First-principles data

ScCoAs in Pnma / DFT-r2SCAN / largest site-resolved magnetic moment: 1.15 μ_B / μ_0M_s: 0.24 T / magnitude of the spin polarization at the Fermi level: 30 % / E(lowest non-FM order) − E(FM): 39 meV per magnetic atom
VOF in Pca21 / r2SCAN+U / largest site-resolved magnetic moment: 1.53 μ_B / μ_0M_s: 0.71 T / E(lowest non-FM order) − E(FM): 2 meV per magnetic atom
Bi1 Co1 F6 in No. 2 / r2SCAN+U / largest site-resolved magnetic moment: 3.15 μ_B / μ_0M_s: 0.00 T / E(lowest non-FM order) − E(FM): -9 meV per magnetic atom
Fe2 K3 O8 in No. 166 / DFT-r2SCAN / largest site-resolved magnetic moment: 1.01 μ_B / μ_0M_s: 0.18 T / magnitude of the spin polarization at the Fermi level: 100 % / E(lowest non-FM order) − E(FM): 6 meV per magnetic atom
MnF2 in Fd-3m / DFT-r2SCAN / largest site-resolved magnetic moment: 4.26 μ_B / μ_0M_s: 1.19 T / E(lowest non-FM order) − E(FM): 1 meV per magnetic atom; vs experiment: MnF2 (rutile, P42/mnm): ordered moment 5 μB (for Mn)
Cs3Fe4O7(OH)·H2O in No. 1 / DFT-PBE / largest site-resolved magnetic moment: 3.19 μ_B / μ_0M_s: 0.00 T / E(lowest non-FM order) − E(FM): -677 meV per magnetic atom
Mn1 Pd2 Ti1 in No. 123 / DFT-r2SCAN / largest site-resolved magnetic moment: 3.76 μ_B / μ_0M_s: 0.55 T / magnitude of the spin polarization at the Fermi level: 91 % / E(lowest non-FM order) − E(FM): 140 meV per magnetic atom
Ni5 O8 in No. 166 / r2SCAN+U / largest site-resolved magnetic moment: 1.67 μ_B / μ_0M_s: 0.00 T / E(lowest non-FM order) − E(FM): -105.8 meV per magnetic atom
Ac2 Cu2 O5 in No. 63 / DFT-r2SCAN / largest site-resolved magnetic moment: 0.47 μ_B / μ_0M_s: 0.00 T / E(lowest non-FM order) − E(FM): -53 meV per magnetic atom
Cs2NaTiCl6 in Fm-3m / DFT-PBE / largest site-resolved magnetic moment: 0.80 μ_B / μ_0M_s: 0.04 T / E(lowest non-FM order) − E(FM): 2 meV per magnetic atom
cubic Laves phase ZrFe2 / DFT-PBE / largest site-resolved magnetic moment: 1.89 μ_B / μ_0M_s: 0.82 T / magnitude of the spin polarization at the Fermi level: 10 % / E(lowest non-FM order) − E(FM): 75 meV per magnetic atom; vs experiment: ordered moment 2.11 μB (for Fe, leaving out a diffuse negative magnetisation, at 4.2 K, by polarised neutron diffraction, on a single crystal), net moment 1.05 μB/atom (at 4.2 K)
Rb3Co3F14 in C2/m / r2SCAN+U (remark: the magnetic order is undecided) / largest site-resolved magnetic moment: 3.05 μ_B / μ_0M_s: 0.07 T / E(lowest non-FM order) − E(FM): -23 meV per magnetic atom
Cr1 F3 Fe2 O3 in No. 148 / r2SCAN+U / largest site-resolved magnetic moment: 4.03 μ_B / E(lowest non-FM order) − E(FM): -98.5 meV per magnetic atom
Cr1 K3 O4 in No. 121 / DFT-PBE / largest site-resolved magnetic moment: 0.72 μ_B / μ_0M_s: 0.07 T / magnitude of the spin polarization at the Fermi level: 100 % / E(lowest non-FM order) − E(FM): 1 meV per magnetic atom
CoSeO3·H2O in No. 4 / r2SCAN+U / largest site-resolved magnetic moment: 2.61 μ_B / μ_0M_s: 0.00 T / E(lowest non-FM order) − E(FM): -7 meV per magnetic atom
As1 Cr1 Pd1 in No. 129 / DFT-PBE / largest site-resolved magnetic moment: 2.88 μ_B / μ_0M_s: 0.75 T / magnitude of the spin polarization at the Fermi level: 47 % / E(lowest non-FM order) − E(FM): 88 meV per magnetic atom
F6 K2 Mg1 Pd1 in No. 123 / DFT-r2SCAN / largest site-resolved magnetic moment: 1.20 μ_B / μ_0M_s: 0.00 T / E(lowest non-FM order) − E(FM): -364 meV per magnetic atom
Gd1 Pt4 Tl1 in No. 216 / DFT-r2SCAN (remark: the magnetic order is undecided) / largest site-resolved magnetic moment: 7.03 μ_B / μ_0M_s: 0.00 T / magnitude of the spin polarization at the Fermi level: 0.0 % / E(lowest non-FM order) − E(FM): 0.0 meV per magnetic atom
Mn1 N2 Ti1 in No. 141 / DFT-r2SCAN / largest site-resolved magnetic moment: 3.45 μ_B / μ_0M_s: 1.13 T / magnitude of the spin polarization at the Fermi level: 13 % / E(lowest non-FM order) − E(FM): 10 meV per magnetic atom
CoMn(TeO3)2 in Cm / r2SCAN+U / largest site-resolved magnetic moment: 4.23 μ_B / μ_0M_s: 0.00 T / E(lowest non-FM order) − E(FM): -3 meV per magnetic atom
LiMnP in Pnma / r2SCAN+rVV10 / largest site-resolved magnetic moment: 3.65 μ_B / μ_0M_s: 0.00 T / E(lowest non-FM order) − E(FM): -455 meV per magnetic atom
Co8H in P-3m1 / DFT-r2SCAN / largest site-resolved magnetic moment: 1.99 μ_B / μ_0M_s: 1.90 T / magnitude of the spin polarization at the Fermi level: 59 % / E(lowest non-FM order) − E(FM): 19 meV per magnetic atom
Cr1 Nb1 O6 V1 in No. 102 / DFT-r2SCAN / largest site-resolved magnetic moment: 2.34 μ_B / μ_0M_s: 0.50 T / E(lowest non-FM order) − E(FM): 13 meV per magnetic atom
Mn3 Se5 Sn1 in No. 20 / r2SCAN+rVV10 / largest site-resolved magnetic moment: 4.28 μ_B / μ_0M_s: 0.00 T / magnitude of the spin polarization at the Fermi level: 0.0 % / E(lowest non-FM order) − E(FM): -75 meV per magnetic atom